Ru4PdNi3Si4 [Pm]; PET-OMat-S (machine-learned potential) (remark: without LO-TO splitting); highest Γ-point phonon frequency 405 cm⁻¹
InGaAs2 [P3m1]; PET-MAD-S 1.6 (machine-learned potential) (remark: without LO-TO splitting); highest Γ-point phonon frequency 242 cm⁻¹
SnSi3 [R3m]; RPBE (remark: without LO-TO splitting); highest Γ-point phonon frequency 460 cm⁻¹
RbLaAu4O8 [I-4]; MACE-MPA-0 (machine-learned potential) (remark: without LO-TO splitting); highest Γ-point phonon frequency 594 cm⁻¹
1T-hafnium disulphide, under biaxial strain of -0.5% in the (0001) plane; LDA (remark: without LO-TO splitting); highest Γ-point phonon frequency 337 cm⁻¹; vs experiment: unstrained HfS2 (P-3m1): highest zone-centre phonon = 336 cm⁻¹ (single crystal, Raman scattering)
ScSbSe2Te [R3m]; PBE+D3(BJ) (remark: without LO-TO splitting); highest Γ-point phonon frequency 255 cm⁻¹
GaAlAsSb [Pmm2]; PBE (remark: without LO-TO splitting); highest Γ-point phonon frequency 334 cm⁻¹
tetragonal silver(I) iodide [P4/nmm], +3% biaxial strain parallel to (001), zero out-of-plane strain; PBE+D3 (remark: without LO-TO splitting); highest Γ-point phonon frequency 111 cm⁻¹; vs experiment: AgI (P63mc): highest zone-centre phonon = 112 cm⁻¹ (nanostructure, Raman scattering)